Calculated properties

| Crystal | Space group | Case | Theory | Remark | Volume [Å³ per atom] | expt. |
|---|---|---|---|---|---|---|
| AgAuNiSn | P3m1 | at 5 GPa | r2SCAN | - | 16.8 | - |
| GaPd6Zr | Cmmm | atomic ordering with P4/mmm symmetry | r2SCAN | - | 15.3 | - |
| LiTlTiF6 | P312 | +3% biaxial strain in the (0001) plane | HSE06 | - | 16.9 | - |
| AsInTeZn | R3m | - | PBEsol | - | 28.2 | - |
| Nb3Sb2 | R-3m | - | r2SCAN | - | 21.4 | - |
| CoRh3Ru4 | Pm | +1.6% (001) biaxial strain | PBEsol | - | 13.4 | - |
| LiPd8 | I4/mmm | - | PBEsol | - | 14.3 | - |
| perovskite F3KNi | Pm-3m | - | SevenNet-0 (machine-learned potential) | - | 13.5 | - |
| MgScNO | Pbcm | at 6 GPa | r2SCAN | - | 11.9 | - |
| PbSnO3 | Fd-3m | at 4 GPa | r2SCAN | - | 14.6 | PbSnO3 (Fd-3m) at ambient pressure: volume = 15.39 Å³/atom (diffraction) |
| Sc9Al3N2 | P-3m1 | -1.5% biaxial strain in the (0001) plane | MACE-MPA-0 (machine-learned potential) | - | 18.3 | - |
| C12O12Ru4S4 | I-43m | at 4.5 GPa | rVV10 | - | 13.8 | - |
| Ag2BaSSe3Ti | Cm | - | r2SCAN | - | 26.5 | - |
| Sr2CrTaO6 | I4/m | - | PBEsol | not the ground state | 12.1 | - |
| D022 Pt3V | - | -0.75% (100) biaxial strain | MACE-MPA-0 (machine-learned potential) | - | 14.9 | unstrained Pt3V (I4/mmm): volume = 14.36 Å³/atom (diffraction) |
| LaAu4Al3 | P4/mmm | - | HSE06 | - | 20.1 | - |
| C2N2O6S2 | C2/c | at 1.5 GPa | rVV10 | - | 12.0 | - |
| Br4Mo | C2/m | +0.8% strain applied along the [001] axis | rVV10 | - | 27.6 | - |
| RuS2Sc6 | P-62m | - | MACE-MPA-0 (machine-learned potential) | - | 18.8 | - |
| Ag2CdSe2SnTe2 | C2 | - | PET-OMat-S (machine-learned potential) | - | 31.8 | - |
| PbPt7 | Fm-3m | -2% (110) biaxial strain | GFN1-xTB (tight binding) | - | 17.7 | - |
| CaPb2Te3 | Immm | +0.5% uniaxial strain along [010] | PBEsol | - | 32.9 | - |
| As6GaIn7P2 | Pmm2 | +2% (001) biaxial strain | PBEsol | - | 27.3 | - |
| Au12Cr2Mo | I4/m | - | PBEsol | - | 16.5 | - |